DFT results

* trigonal Ga6P5As (P3m1), [0001]–[1-100] shear strain: +2.25%: DFT (LDA) calculated smallest direct gap 0.939 eV
* tetragonal Pb3MgO4 (I4mm), biaxially strained by +2.25% in the (001) plane, cell otherwise fixed: DFT (LDA) calculated smallest direct gap 2.096 eV
* TiHf3S8, isolated sheet: DFT-PBEsol calculated smallest direct gap 0.552 eV
* rhombohedral ZnMg3SSe3 (R3m): PBEsol0 calculated smallest direct gap 3.733 eV
* hexagonal zinc(II) sulfide, wurtzite starting geometry: DFT-PBEsol calculated smallest direct gap 2.156 eV [lab value: band gap 3.87 eV]
* monoclinic In3P2As (Cm), Cm-ordered, unlike-pair fraction 50%: DFT-PBEsol calculated smallest direct gap 0.266 eV
* hexagonal GST147, +1.2% isotropic strain within the (0001) plane: LDA (VWN) (remark: doubtful: the gap is so narrow that the bands may be crossed or inverted) calculated smallest direct gap 0.079 eV
* trigonal WSSe (P-3m1), -1.2% isotropic strain within the (0001) plane: LDA (VWN) calculated smallest direct gap 1.861 eV [lab value: WSSe (alloy, P63/mmc): optical gap 1.77 eV (1 layer, micro-photoluminescence peak)]